| compound | space group | system | method | remark | highest optical phonon frequency at Γ [1/cm] | measured |
|---|---|---|---|---|---|---|
| Zn2SnSiN4 | #82 | -2% biaxial strain in the (001) plane | DFT (r2SCAN) | without LO-TO splitting | 813 | - |
| Hg4S3Se | #8 | - | DFT (r2SCAN) | without LO-TO splitting | 273 | - |
| WRu2Ir | Cmcm | - | MACE-MPA-0 (machine-learned potential) | without LO-TO splitting | 214 | - |
| TaMo8 | I4/mmm | - | EAM (force field) | without LO-TO splitting | 252 | - |
| RbTlCuAuI4 | #5 | - | PET-OMat-S (machine-learned potential) | without LO-TO splitting | 242 | - |
| K6OPo2 | #164 | - | PET-MAD-S 1.6 (machine-learned potential) | without LO-TO splitting | 290 | - |
| YZn2Ge | #123 | +2.4% biaxial strain in the (001) plane | DFT-PBEsol | without LO-TO splitting | 205 | - |
| CsLiZrF6 | #149 | - | DFT-PBEsol | without LO-TO splitting | 568 | - |
| Gd2Ni2Sn | #71 | - | DFT-PBEsol | without LO-TO splitting | 198 | - |
| β-GaS | P63/mmc | +0.75% uniaxial strain along [0001] | rev-vdW-DF2 | without LO-TO splitting | 354 | unstrained GaS (layered hexagonal, P63/mmc): highest zone-centre phonon 359 cm⁻¹ (Raman spectroscopy) |
| Cu2NiSiO4 | #10 | +0.8% uniaxial strain along [001] | DFT-PBEsol | without LO-TO splitting | 761 | - |
| Cu4SnPbTe6 | Cm | - | PET-OMat-S (machine-learned potential) | without LO-TO splitting | 173 | - |